DFT results

When FeGe (P213) is measured, the net moment is 0.5 μB/atom (on a bulk sample). When hexagonal FeGe is calculated with LDA, the magnetic moment is 0.58 μB per atom.

We ran PET-OMAD-S (machine-learned potential) on NbO5Ta (P2_1/m, monoclinic) ((001) in-plane biaxial strain of -1.5%) and found that its energy relative to the unstrained cell is 5.732 meV/atom and its mean in-plane stress, positive in tension is -4.035 GPa.

When Cu3Ni3Sn2 (Pmm2, orthorhombic) is calculated with SevenNet-0 (machine-learned potential), the volume is 13.5 Å³ per atom.

When MgO4SrV (I4mm, tetragonal) (at 15 GPa) is calculated with PBE, the change in volume is -8.545 %.

We ran PBE on Ni4Pb6Tb (I-42m, tetragonal) and found that its volume is 22.0 Å³ per atom.

We ran PBEsol on Cr2F6KTl (Fm-3m, cubic) ((001) in-plane biaxial strain of +1%) and found that its magnetic moment is 0.80 μB per atom.

We ran LDA on NbSe4V (P-6m2, hexagonal) (using the VNbS4 cell parameters) and found that its magnetic moment is 0.09 μB per atom.

When Al2GaLuO6 (R3, rhombohedral) is calculated with PBE, the lowest optical phonon at the zone centre (negative if imaginary) is 142.7 cm⁻¹, the mean electronic relative permittivity is 3.857, the long-wavelength refractive index (mean over directions) is 1.964 and the birefringence (extraordinary less ordinary index) is -0.005.

We ran PBEsol on a two-dimensional structure of HfPtS2Se2 (under an in-plane biaxial strain of +3.2%) and found that its hole mass (harmonic mean over directions) is 0.363 m_e, its energy relative to the unstrained cell is 18.13 meV/atom and its mean in-plane stress, positive in tension is 2.447 N/m.

When a two-dimensional structure of ordered MoS1.5Se0.5 (under an in-plane biaxial strain of -0.5%) is calculated with PBEsol, the theoretical smallest direct gap is 1.760 eV.

We ran PBEsol on Mn3Fe8Co (R32) (-0.75% uniaxial strain along [1-100]) and found that its volume is 9.9 Å³ per atom.

We ran PBE on SnP3 (R-3m) (at 2 GPa) and found that its density of states within about 0.2 eV of the Fermi level is 0.226 states/eV per atom.

When AsIn3Sb2 (Imm2, orthorhombic) (uniaxially strained by +0.75% along [100]) is calculated with MACE-MPA-0 (machine-learned potential) (remark: without LO-TO splitting), the highest zone-center phonon is 198 cm⁻¹.

We ran PBE+D3(BJ) on AsIMo (Pnma, orthorhombic) ((001) in-plane biaxial strain of -1%) and found that its density of states within about 0.4 eV of the Fermi level is 0.575 states/eV per atom, its energy relative to the unstrained cell is 2.415 meV/atom and its mean in-plane stress, positive in tension is -1.684 GPa.

When CN2Ti2V (Imm2, orthorhombic) is calculated with PET-MAD-S 1.6 (machine-learned potential) (remark: without LO-TO splitting), the highest zone-center phonon is 643 cm⁻¹.

When KO3Pd2 (R-3m, rhombohedral) is calculated with PBE0@PBE, the theoretical smallest direct gap is 2.705 eV.